Computed values

orthorhombic SrAg4Ga2 [Cmmm, orthorhombic] was studied in r2SCAN, where its volume equals 20.6 Å³ per atom.

Within r2SCAN, orthorhombic Ca2Pd4Zn5 [Fmmm, orthorhombic] is found to have a volume of 18.3 Å³ per atom.

Within r2SCAN, monoclinic Nd2Re3B6 [C2/c, monoclinic] is found to have a volume of 12.4 Å³ per atom.

Within r2SCAN+rVV10, C8H12F6N4O6S2Zn [P-1] is found to have a volume of 10.7 Å³ per atom.

Within r2SCAN+rVV10, Sr2InUS6 [R3] is found to have a volume of 25.4 Å³ per atom.

MnTiWO6 [P-31c] was studied in r2SCAN+U, where its volume equals 11.4 Å³ per atom.

Within r2SCAN, tetragonal ZrCuGeSb [P4/nmm, tetragonal] is found to have a volume of 18.8 Å³ per atom.

Within r2SCAN, monoclinic EuTi(PO4)2 [C2, monoclinic] is found to have a volume of 12.6 Å³ per atom.

Within r2SCAN+rVV10, orthorhombic HgS [Fddd, orthorhombic] is found to have a volume of 33.8 Å³ per atom. Experiment gives HgS (F-43m) a volume of 25.05 Å³/atom (diffraction).

Within r2SCAN, monoclinic KBePaS4 [P21/m, monoclinic] is found to have a volume of 23.0 Å³ per atom.

monoclinic Y2W2Si2C [C2/m, monoclinic] was studied in r2SCAN, where its volume equals 17.6 Å³ per atom.

Within r2SCAN+rVV10, Ba2AuAt [R-3m] is found to have a volume of 42.0 Å³ per atom.